Calculated properties

compound, space group, case, method, remark, result, lab value
BiScO3, Pnma, -, r²SCAN, -, mass density 7.67 g/cc; cohesive energy 5.50 eV per atom, -
NaTi2(PO4)3, R-3c, -, HSE06, -, calculated bandgap 4.27 eV, -
ZnSiN2, P41212, -, r²SCAN, -, mean atomic volume 10.6 Å^3/atom, -
Ni9Pd2B10, C2/m, (001) facet, r²SCAN, -, r²SCAN adsorption energy of H -0.27 eV; r²SCAN adsorption energy of S -1.31 eV; hydrogen adsorption energy minus sulfur adsorption energy with the r2SCAN meta-GGA functional 1.04 eV, -
Ti2Al5Ge, Cmmm, (010) surface, r²SCAN, -, workfunction 4.11 eV, -
Ag2HgSiO4, I-4, -, r²SCAN, -, mean atomic volume 14.5 Å^3/atom, -
Ti8IrPt7Ge8, Imm2, -, r²SCAN, -, bulk modulus K 164 GPa, -
GeF2, P212121, (001) facet, r2SCAN+rVV10, -, surface energy per unit area 0.28 J/m², -
Tl2SnB6O12, R-3, -, r²SCAN, -, mass density 5.05 g/cc; decomposition energy (negative if stable) 13 meV per atom; cohesive energy 6.00 eV per atom, -
La3SnN, P63/mmc, -, r²SCAN, -, total magnetic moment per atom 0.28 μB/atom, -
Ag3InF6, R-3, -, DD-RSH-CAM with spin-orbit coupling, -, offset of the lowest direct gap above the band gap calculated with DD-RSH-CAM 0.04 eV, -
Fr2Sr2Ta3O10, I4/mmm, -, r2SCAN+rVV10, -, total magnetic moment per atom 0.00 μB/atom, -
Sr4La5In5Ta2O24, P-1, (1-11) facet, r²SCAN, -, surface energy per unit area 1.14 J/m², -
NbAs, Pmmn, -, r²SCAN, -, bulk modulus K 168 GPa, "NbAs (tetragonal, I41md): bulk modulus 179.6 GPa (powder, 300 K, high-pressure XRD)"
CsBa3O(N3)2F3, C2/m, -, r2SCAN+rVV10, -, bulk modulus K 36 GPa, -
Ba2Pd3, Cmce, -, r²SCAN, -, bulk modulus K 57 GPa, -
Sm2O2(CO3), Cmcm, (100) surface, r²SCAN, -, surface energy per unit area 0.89 J/m², -
Mo3Pd25In4, Fm-3m, -, r²SCAN, -, mean atomic volume 15.5 Å^3/atom, -
Nb2ReNi9, C2/m, -, r²SCAN, -, mass density 10.54 g/cc; decomposition energy (negative if stable) 42 meV per atom; cohesive energy 5.35 eV per atom; D(EF) 0.69 per eV per atom, -
Bi2NiO6, P42/mnm, -, r2SCAN+U, -, total magnetic moment per atom 0.00 μB/atom, -
Ni3Ir4Zn, P-6m2, -, r²SCAN, -, mean atomic volume 13.0 Å^3/atom, -
Ti16Ge8O47Te, P1, "gap: HSE06, wavelength: 589, thickness: 500", "r2SCAN with independent particles and HSE06's gap, at 589 nm", -, refractive index at 589 nm (for photon energies below the direct gap) 1.78; Δn at 589 nm (for hν < direct Eg) 0.042, -
BaLa2ZnSe5, P21/c, -, r2SCAN+rVV10, -, mass density 5.64 g/cc; decomposition energy (negative if stable) 63 meV per atom; cohesive energy 4.85 eV per atom, -
Co2Ni5Ga4Sb4, R-3m, (01-111) surface, r²SCAN, "on (0 1 −1 11), next to Co", activation barrier Ea for dissociative adsorption of CH4(g) calculated with the r2SCAN functional 0.96 eV; DFT-r2SCAN transition-state energy for bond cleavage in CH4 0.96 eV, -
MnFeB, Fmmm, (011) facet, r²SCAN, -, workfunction 3.90 eV, -
Ca2GeS3, P-3m1, -, "r2SCAN+rVV10, harmonic", -, "lowest Γ-point optical phonon frequency (r2SCAN, negative if imaginary) -37 cm^-1; highest zone-centre mode frequency from r²SCAN, neglecting LO–TO splitting 316 cm^-1; r2SCAN minimum phonon frequency ω_min over cell-doubling modes (< 0 if imaginary) -56 cm^-1; frequency of the leading phonon instability in r²SCAN (negative, 0 if no mode is unstable) -57 cm^-1; highest lattice vibrational frequency from the r2SCAN meta-GGA 349 cm^-1", -
HfTi2TaNbC4N, Imm2, -, r²SCAN, -, total magnetic moment per atom 0.00 μB/atom, -
Zr3AsN3, P63/mcm, -, r²SCAN, -, G 58 GPa; modulus of elasticity 154 GPa, -
inverse spinel CuFe2O4, Imma, -, r²SCAN, -, free energy change from *OH to *O 2.06 eV; ΔG(*OH) 0.31 eV; absolute deviation of the OH* → O* reaction free energy from 1.6 eV 0.46 eV, -
Ca3TeSeS, Imm2, -, r2SCAN+rVV10, -, mean atomic volume 26.8 Å^3/atom, -
TiTaCo3Ga, P3m1, -, r²SCAN, -, mass density 10.06 g/cc; decomposition energy (negative if stable) 18 meV per atom; cohesive energy 5.33 eV per atom; D(EF) 0.24 per eV per atom, -
Tl3BeCl5, I4/mcm, -, r2SCAN+rVV10, -, formation energy from the elements -1.42 eV per atom, -